DFT results

Compound; Space group; Case; Method; Remark; Result; measured
(010)-oriented ottemannite tin sesquisulfide surface; -; 3.8 Å thick film; GGA-PBEsol; -; electron affinity χ 3.78 eV; Sn2S3 (Pnma): electron affinity = 3.56 eV (single crystal, 300 K, XPS and IPES)
monoclinic Bi2TeSSe; Pm, #6; -; MACE-MPA-0+D3(BJ) (machine-learned potential); -; incompressibility 31 GPa; -
monoclinic In4Ga2TeSe5; Cm, #8; atomically thin sheet, 1-layer slab; r²SCAN+rVV10; -; electron affinity χ 4.25 eV; -
orthorhombic NbWAl6; Cmmm, #65; -; GGA-PBEsol; -; "lattice constant a 5.382 Å; cell length b 8.425 Å; c 5.386 Å"; -
tetragonal CsRb3Pt2Cl12; P-4m2, #115; -; r²SCAN; -; "volumetric mass density 3.909 g/cm³; average nearest-neighbor distance 2.607 Å; lattice constant a 7.131 Å; c 10.07 Å; mean separation ⟨d⟩ between cesium and its 12 closest neighbors 3.599 Å; mean separation ⟨d⟩ between rubidium and its 12 closest neighbors 3.558 Å"; -
(010)-oriented orthorhombic titanium disilicide surface; Immm, #71; 8.5 Å thick film; RPBE; doubtful: it includes the strain energy of another functional's geometry; surface energy per unit area 1.59 J m⁻²; -
InGa4YN6; P3m1; As substituting for N (site 3 of 6), 1 in 18; MS2; doubtful: it includes the strain energy of another functional's geometry; ΔE_sub 0.64 eV; -
trigonal TaSi5C6; P3m1, #156; -; PET-OMAD-S (machine-learned potential); -; E_form -0.14 eV/atom; -
cubic In4N3P; P-43m, #215; -; r²SCAN; -; lattice constant a 5.224 Å; -
(010)-oriented orthorhombic TiW surface; Cmmm, #65; 6.8 Å thick film; GGA-PBEsol; -; "average nearest-neighbor distance 2.674 Å; z_max − z_min of the slab's atomic positions 4.549 Å; minimum nearest-neighbour distance 2.634 Å"; -
monoclinic Hg2ZnTe3; Cm, #8; aluminum incorporated on the zinc sublattice (AlZn), sublattice concentration 1/5; DFT-LDA; -; calculated HOMO-LUMO energy gap ΔE_HL 0.000 eV; -
(110)-oriented β-molybdenum digermanide surface; -; 11.8 Å thick film; r²SCAN; -; work function Φ 4.27 eV; -
Y3Au2; P4/mbm; neutral Y vacancy (14-fold site), 30-atom cell; GGA-PBEsol; -; "mean radial displacement of the defect's first coordination shell (positive outward) -0.043 Å; maximum host-atom displacement Δr_max 0.221 Å"; -
(11-20)-oriented hexagonal CoCu surface; P-6m2, #187; 5.0 Å thick film; GGA-PBEsol; -; "density of states within about 0.2 eV of the Fermi energy 1.127 states/eV per atom; electron spin polarization in an energy window around E_F -69.87 %; largest local magnetic moment (spin contribution) 1.862 μB"; -
(001)-oriented MnP-type chromium phosphide surface; Pnma, #62; 8.8 Å thick film; PET-OMat-S (machine-learned potential); -; surface energy per unit area 2.07 J m⁻²; -
zinc-blende CdTe; F-43m; -; CHGNet 0.3.0+D3(BJ) (machine-learned potential); -; incompressibility 32 GPa; bulk modulus = 42.4 GPa